Computed values

We ran r2SCAN+U on triclinic Fe7(AsO4)6 (space group P-1) and found that its mean atomic volume is 12 Å³ per atom. In the lab, Fe7(AsO4)6 (P-1) shows a volume of 12.10 Å³/atom (293 K, diffraction).
When orthorhombic LiFeO2 (space group Imma) is calculated with r2SCAN+U, the theoretical density is 4.46 g cm⁻³ and the ΔE vs. competing phases is 70 meV atom⁻¹. When LiFeO2 (cubic, Fm-3m) is measured, the density is 4.368 g/cm³ (single crystal).
We ran PBE0 on Mg2B2O5 (space group P-1) and found that its formation enthalpy is -2.7 eV per atom.
When orthorhombic MgPtAu4 (space group Amm2) is calculated with DFT-r2SCAN, the formation enthalpy is -0.3 eV per atom.
We ran r2SCAN+rVV10 on tetragonal NaHoF4 (space group P4/nbm) and found that its G is 32.8 GPa and its E-modulus is 85.8 GPa.
When orthorhombic V2O3F (space group Amm2) is calculated with PBE0, the Eg (PBE0) is 2.71 eV.
When tetragonal SrRu2Si2 (space group I4/mmm) (without spin polarization) is calculated with DFT-PBE, the compression modulus is 76 GPa.
We ran DFT-r2SCAN on monoclinic AgSbI2F6 (space group P2/m) and found that its formation enthalpy is -1.8 eV per atom.
We ran LAK on hexagonal diamond Si (space group P63/mmc) and found that its formation enthalpy is 0.0 eV per atom.
We ran HSEsol on monoclinic Cu2PdCl4 (space group C2/m) and found that its mean atomic volume is 21 Å³ per atom.
We ran DFT-PBE on SrP2O3N2 (space group Pmn21) and found that its formation enthalpy is -1.8 eV per atom.
We ran r2SCAN+rVV10 on Tl3PbF5 (space group P4/nmm) and found that its theoretical density is 8.26 g cm⁻³, its ΔE vs. competing phases is 45 meV atom⁻¹ and its cohesive energy is 3.70 eV per atom.
We ran G0W0 with the Bethe-Salpeter equation (from r2SCAN) on rhombohedral Na3Mg2PBr4 (space group R-3m) (remark: estimated for the indirect exciton, with the direct one at 3.87 eV) and found that its calculated G0W0+BSE optical gap is 3.72 eV.
We ran r2SCAN+U on β′-MoO3 (space group P21/c) and found that its G is 42.2 GPa and its E-modulus is 90.2 GPa.
We ran r2SCAN+rVV10 on Tl2IBr (space group R-3m) and found that its theoretical density is 6.58 g cm⁻³, its ΔE vs. competing phases is 28 meV atom⁻¹ and its cohesive energy is 2.72 eV per atom.
We ran r2SCAN+rVV10 on orthorhombic Ba3In2S5Cl2 (space group Imm2) and found that its theoretical density is 4.03 g cm⁻³, its ΔE vs. competing phases is 84 meV atom⁻¹ and its cohesive energy is 4.37 eV per atom.
We ran DFT-r2SCAN on tetragonal NaTa3O8 (space group I-4) and found that its formation enthalpy is -2.9 eV per atom.
We ran r2SCAN+rVV10 on rhombohedral Tl2C6S (space group R-3m) and found that its theoretical density is 5.33 g cm⁻³, its cohesive energy is 6.11 eV per atom and its total DOS at the Fermi energy is 0.024 per eV per atom.
We ran r2SCAN+D4 on trigonal TaTeSe (space group P-3m1) and found that its mean atomic volume is 25 Å³ per atom.
When orthorhombic EuCr2B6 (space group Immm) is calculated with DFT-r2SCAN, the mean atomic volume is 9 Å³ per atom.
We ran DFT-PBE on rhombohedral UB8 (space group R-3m) and found that its formation enthalpy is -0.1 eV per atom.
We ran DFT-HSE06 on β-Ge3N4 (space group P63/m) and found that its calculated direct band gap is 3.74 eV and its theoretical density is 5.29 g cm⁻³. When Ge3N4 (rhombohedral, R-3) is measured, the density is 5.25 g/cm³ (pycnometry).
When trigonal ordered Rb1.5Li0.5BeF4 (space group P-3m1) is calculated with DFT-HSE06, the calculated bandgap energy is 9.3 eV.
When trigonal VW4C4N (space group P3m1) is calculated with DFT-r2SCAN, the maximum atomic magnetic moment μ_max is 0.13 μB, the magnetisation μ0M is 0.01 T, the unsigned degree of spin polarisation at EF is 18 % and the magnetic energy difference ΔE = E_other − EFM (lowest-energy other order) is 3 meV per magnetic atom.
We ran DFT-r2SCAN on cubic LuPdAs (space group F-43m) and found that its mean atomic volume is 20 Å³ per atom.
We ran DFT-r2SCAN on monoclinic Pt4Sb3TeCl (space group Pm) and found that its net spin moment is 0.0 μB per atom.
We ran r2SCAN+U on monoclinic Na3Fe2SbO6 (space group C2/m) and found that its net spin moment is 0.0 μB per atom.
When monoclinic ordered LiGa0.5Al0.5S2 (space group Pc) is calculated with DFT-PBE, the mean atomic volume is 20 Å³ per atom.
When orthorhombic W2Mn3B5 (space group Amm2) is calculated with DFT-r2SCAN, the theoretical density is 10.34 g cm⁻³, the cohesive energy is 6.08 eV per atom and the total DOS at the Fermi energy is 0.304 per eV per atom.
When tetragonal BaNi2S2 (space group I4/mmm) is calculated with DFT-PBE, the formation enthalpy is -0.9 eV per atom.
When tetragonal ScUO4 (space group I41/amd) is calculated with DFT-r2SCAN, the net spin moment is 0.2 μB per atom.
We ran DFT-PBE on trigonal YTh2HO5 (space group P3m1) and found that its net spin moment is 0.0 μB per atom.